Formula	Space group	Functional	Mean atomic volume [Å³ per atom]	expt.
hexagonal Ti₄CdInC₂	P-6m2, hexagonal	r²SCAN	15.0	-
cubic AcCoO₃	Pm-3m, cubic	r²SCAN	11.8	-
Ga3O3(PO4)	R3m	r²SCAN	11.1	volume = 10.98 Å³/atom (293 K, diffraction)
ZnPo	F-43m	r2SCAN+rVV10	31.1	volume = 31.39 Å³/atom (diffraction)
monoclinic Nd₃Gd(BO₃)₄	Pm, monoclinic	r²SCAN	11.6	-
tetragonal SrSnAs	P4/nmm, tetragonal	r²SCAN	30.3	-
tetragonal Li₅PtBi₂	P-4m2, tetragonal	r²SCAN	18.1	-
orthorhombic disilicon dinitride oxide (Si₂ON₂)	Pbcn, orthorhombic	r²SCAN	11.9	Si2ON2 (Cmc21): volume = 11.76 Å³/atom (diffraction)
CrSBr	Pmmn	r2SCAN+rVV10	22.2	-
orthorhombic ThHf	Pnma, orthorhombic	r²SCAN	27.3	-
monoclinic PdZrCl₆	C2/m, monoclinic	HSE06+D3	25.5	-
Y3Al	Pm-3m	r2SCAN+rVV10	27.2	-
monoclinic As₂SeS₂	P2₁, monoclinic	r2SCAN+D4	25.8	-
In7Ta4F24	P-1	r²SCAN	17.6	-
tetragonal YPt₅P	P4/mmm, tetragonal	r²SCAN	16.4	-
ErAu	Pm-3m	r²SCAN	22.1	volume = 22.08 Å³/atom (diffraction)